| compound | symmetry | functional | remark | result | observed |
|---|---|---|---|---|---|
| Th2Pb2C | P-3m1 | r2SCAN meta-GGA | - | formation enthalpy -0.28 eV atom⁻¹ | - |
| doped Al3GaSb4 layer (d = 0.65 µm, N = 1·10¹⁵ cm⁻³) | - | VASP (mBJ) | an upper limit | log10(J_tunnel) at VBR -20 A/cm² | - |
| AlN: AlN with 3 N, 1 Sc and 1 Si added, and 2 Al removed, in charge state +1, structure 0b0fde | - | Our DFT code (PBEsol) | - | total energy change from the initial state 2.44 eV | - |
| intermetallic LaIr3Ga2 | No. 191 | r2SCAN meta-GGA | - | net magnetization 0.00 Bohr magnetons per atom | - |
| Pb3Cu2Si2S8 | C2 | r2SCAN+rVV10 | - | electron density-of-states effective mass 1.08 m₀; electron effective mass in the lightest direction 0.51 m₀; largest principal value of the conduction-band effective mass tensor 1.36 m₀; energy of the next band above the CBM at the same k-point, relative to the CBM 0.71 eV; hole density-of-states effective mass 5.00 m₀; mh* along the lightest direction 1.43 m₀ | - |
| titanium nickel antimonide (TiNiSb) | No. 216 | r2SCAN meta-GGA | - | average volume per atom 17.2 Å3/atom | volume 16.92 Å³/atom (diffraction) |
| barium magnesium aluminum nitride (BaMg2Al2N4) | No. 8 | r2SCAN meta-GGA | - | calculated bandgap energy 2.65 eV | - |
| NaBa4B3N6 | No. 229 | HSE06 hybrid DFT | - | calculated direct band gap 3.73 eV | - |